TaNbAs2O10 (Pm, No. 6), Va_O^0 defect (site 2 of 10), 28 atoms/cell by rVV10 -> calculated widest gap near the Fermi level 2.104 eV, calculated gap between filled and empty levels 2.104 eV
Ta3Se4 (C2/m, No. 12) by DFT (PBE) -> energy of formation -0.64 eV/atom
SrGe2 (P-3m1) by DFT (PBE) -> energy of formation -0.49 eV/atom
GaAlInP3 (P3m1, No. 156) by PBEsol+D3(BJ) (remark: doubtful: it includes the strain energy of another functional's geometry) -> energy of formation -0.31 eV/atom
HfZrO4 (Pc, No. 7) by SevenNet-0 (machine-learned potential) -> energy of mixing from HfO2 and ZrO2 in the P21/c structure -0.203 meV/atom
α-Ti, (0001) slab, 16.2 Å thin film by DFT (PBE) -> work function 4.42 eV; vs experiment: work function = 4.45 eV ((0001) face)
BaSrTiSnO6 (I-4, No. 82) by DFT (PBEsol) -> highest zone-centre vibration of the computed cell 769.0 cm⁻¹
ScAlO3 (R32, No. 155), Ge_Al defect, 1 out of 8 by LAK (remark: doubtful: it includes the strain energy of another functional's geometry) -> substitution energy 5.75 eV
MgO (Fm-3m, No. 225), (110) slab, 9.0 Å thin film by HSE06 hybrid DFT -> electron affinity 2.14 eV; vs experiment: MgO (Fm-3m): electron affinity = 1.2 eV
In4P2AsSb (Cm, No. 8), (010) slab, 10.7 Å thin film by DFT (PBEsol) -> ionization energy 4.89 eV
ferroelectric LiTaO3, (11-20) slab, 7.8 Å thin film by r2SCAN meta-GGA -> mean distance to the nearest neighbour 1.897 Å, distance between the film's outermost nuclei 7.684 Å, shortest distance between two atoms 1.781 Å
HfGeSnSiO8 (I-4m2, No. 119) by DFT-LDA (remark: doubtful: it includes the strain energy of another functional's geometry) -> energy of mixing from HfGeSi2O8 and HfGeSn2O8 in the I-4m2 structure -42.43 meV/atom
BiTeCl (P63mc, No. 186), sheet, 1 layer thick by RPBE+D3 (remark: doubtful: it includes the strain energy of another functional's geometry) -> energy of formation -0.55 eV/atom
chalcopyrite CuInSe2 (I-42d, No. 122), Ti_In defect, 10% Ti doping by DFT (PBEsol) -> lattice constant a 5.739 Å, lattice constant c 11.60 Å, mean distance from the doped site to its 4 nearest neighbours 2.459 Å, change in volume per atom -0.802 %
CdSe (Fm-3m, No. 225), Va_Cd^0 defect, supercell of 32 atoms, under cadmium-rich conditions by DFT (PBE) -> defect formation energy 1.86 eV
NaTlO2 (R-3m, No. 166), In_Tl defect, 1 out of 7 by DFT (PBEsol) -> substitution energy -2.32 eV
Cs2TeSe2 (Cmc21) by MACE-MPA-0 (machine-learned potential) -> bulk modulus 11 GPa
Sc3C2F (P-3m1, No. 164), (11-20) slab, 5.0 Å thin film by vdW-DF2 (remark: doubtful: it includes the strain energy of another functional's geometry) -> surface energy 2.22 J/m2
chalcopyrite AgInS2 (I-42d), (110) surface, 8.4 Å film by revPBE -> electron affinity 4.51 eV
AuIn (P4/mmm, No. 123) by revPBE+D3(BJ) (remark: doubtful: it includes the strain energy of another functional's geometry) -> energy of formation -0.11 eV/atom; vs experiment: AuIn (phase not stated): formation enthalpy = -10.8 kcal/mol (298.15 K)
MgCd3O4 (Cm, No. 8) by DFT-LDA -> calculated band gap 0.16 eV
CdTiPAs (R3m, No. 160) by DFT (PBEsol) -> shear modulus (Hill average) 9.26 GPa, Young's modulus (Hill average) 26.46 GPa, elastic constant C11 91.63 GPa, elastic constant C12 69.43 GPa
antifluorite Li2Se, (110) slab, 4.3 Å thin film by HSE06@PBE -> calculated band gap 3.98 eV
SrCu2Ga (R-3m, No. 166) by vdW-DF-cx -> density of states within about 0.4 eV of the Fermi level 0.455 states/eV per atom
Hf2Se3S (P-3m1) by PBE+D3(BJ) -> mean electron mass 0.39 m_e
Nb6AsP5 (Imm2, No. 44), (010) slab, 5.0 Å thin film by r2SCAN meta-GGA -> calculated band gap 0.00 eV
InGa2Se2S (Cm, No. 8), sheet, 1 layer thick by PBE+D3(BJ) -> ionization energy 5.88 eV
Mo (Im-3m, No. 229), (111) slab, 4.6 Å thin film by DFT (PBE) (remark: doubtful) -> work function 3.90 eV; vs experiment: work function = 4.55 eV (bcc, single crystal, (111) face)
ZnAs (Pbca, No. 61), (010) slab, 3.7 Å thin film by DFT (PBE) -> ionization energy 4.74 eV
MnCoAlSi (F-43m, No. 216) by DFT (PBE) -> calculated band gap 0.00 eV
L12 Ni3Si, (111) slab, 6.1 Å thin film by DFT-LDA -> density of states within about 0.2 eV of the Fermi level 1.036 states/eV per atom
YInGa2Al2N6 (P1, No. 1) by rev-vdW-DF2 -> volume 12.8 Å³/atom